DFT results

Formula  Symmetry  System  Method  Remark  Result  experiment
Sc2As  P4/nmm  -  mBEEF  -  density of states within about 0.2 eV of the Fermi level 0.748 states/eV per atom  -
Al2W5TiC4  P3m1  -  PET-OMAD-S (machine-learned potential)  -  volume 12.2 Å³/atom  -
InCsCl3  Fm-3m  -  HSE06  doubtful: it includes the strain energy of another functional's geometry  energy of formation -1.55 eV/atom  -
La4Mg5Ca  P2/m  -  PBEsol  -  density of states within about 0.4 eV of the Fermi level 0.963 states/eV per atom; highest zone-centre vibration of the computed cell 216.2 cm⁻¹  -
Bi2CeCu3  P-3m1  -  PBEsol  -  energy of formation -0.06 eV/atom  -
CsGeFBr2  P21/m  -  r²SCANh+SOC  -  calculated band gap 3.79 eV  -
CuScOTe  P4/nmm  -  PBEsol  -  lowest optical phonon at the zone centre (negative if imaginary) 61.68 cm⁻¹  -
InHfY2N  P4/mmm  -  r²SCAN+rVV10  -  energy of formation -1.06 eV/atom  -
ScLa  P-3m1  -  r²SCAN  -  density of states within about 0.2 eV of the Fermi level 1.502 states/eV per atom; mean Fermi velocity 2.144 10⁵ m/s; Drude plasma energy (mean over directions) 3.361 eV; Drude plasma energy (in the basal plane) 3.505 eV; Drude plasma energy (along c) 3.052 eV; resistivity times mean free path, ρλ (mean over directions) 14.11 10⁻¹⁶ Ω m²  -
ZnMgO2  I41/amd  -1.5% biaxial strain in the (001) plane  PBEsol  -  volume 9.4 Å³/atom  -
ZrPt2Se5Te  Cm  -  r²SCAN+D3(BJ)  -  volume 24.2 Å³/atom  -
YLa3O6  P3m1  -  MACE-MPA-0 (machine-learned potential)  -  lowest optical phonon at the zone centre (negative if imaginary) 59.54 cm⁻¹  -
Al3NiW2  R-3m  -4.5% uniaxial strain along [0001]  PBEsol  without LO-TO splitting  top optical phonon 590 cm-1  -
Mg2RbKSb2  P4mm  -  r²SCAN+D3(BJ)  -  volume 32.2 Å³/atom  -
Be2TeO  P-4m2  -  WC  doubtful: it includes the strain energy of another functional's geometry  energy of mixing from BeTe and BeO in the F-43m structure 654.1 meV/atom  -
NiHg  Pm-3m  -2.25% biaxial strain in the (001) plane  r²SCAN  -  volume 15.0 Å³/atom  unstrained NiHg (P4/mmm): volume = 13.99 Å³/atom (diffraction)
Au4Ru4MoTa3  Imm2  -  PBEsol  -  density of states within about 0.4 eV of the Fermi level 0.611 states/eV per atom; highest zone-centre vibration of the computed cell 227.9 cm⁻¹  -
ZnCdMgSe3  P1  -  MACE-MPA-0+D3(BJ) (machine-learned potential)  -  energy of formation -0.83 eV/atom  -
3R-copper aluminum oxide  -  +2% uniaxial strain along [0001], other dimensions held  PBEsol+DMFT  -  largest lasting moment of a d shell in the paramagnet 0.006 μB; largest instantaneous moment of a d shell 0.352 μB  -
Sn4SSeTe2  R3m  +2.4% biaxial strain in the (11-20) plane  r²SCAN  -  volume 30.5 Å³/atom  -
LaSrNO  R3m  -  DD-RSH-CAM  -  calculated band gap 3.28 eV  -
ReHfS2Te2  P3m1  -  r²SCAN+rVV10  -  lowest optical phonon at the zone centre (negative if imaginary) 21.19 cm⁻¹  -
Al5P2AsSb2  R3m  on the lattice of Ga5P2AsSb2  MACE-MPA-0 (machine-learned potential)  without LO-TO splitting  top optical phonon 413 cm-1  -
Al6Rh4ReMn  I4/mmm  -  rMS-RPBEl  -  density of states within about 0.4 eV of the Fermi level 0.337 states/eV per atom; spin polarisation near the Fermi level -22.74 %; largest spin moment on one atom 3.027 μB  -
GaIn3As2Sb2  Cm  -  PET-OMat-S+D3(BJ) (machine-learned potential)  -  bulk modulus 49 GPa  -
GaFe3Sb2  P6/mmm  -  HSE06  -  calculated band gap 0.00 eV  -
In3Cu2Sc  P6/mmm  -  r²SCAN+SOC  -  energy of formation -0.03 eV/atom  -
GaSc3N4  I4/mmm  at 7.5 GPa  PET-OMat-S+D3(BJ) (machine-learned potential)  without LO-TO splitting  top optical phonon 600 cm-1  -
BiInK2Cl6  R3  -  PBEsol  -  volume 33.1 Å³/atom  -
Ga2Zn3O6  R3m  -  PBEsol  -  lowest optical phonon at the zone centre (negative if imaginary) 55.43 cm⁻¹  -
Hf2SnS2Se4  P3m1  -  rVV10  -  elastic constant C13 12.72 GPa; elastic constant C33 39.66 GPa; elastic constant C44 9.24 GPa; Poisson's ratio (Hill average) 0.254  -
SrNaTeI  R3m  -  mTASK  -  mean electron mass 0.55 m_e  -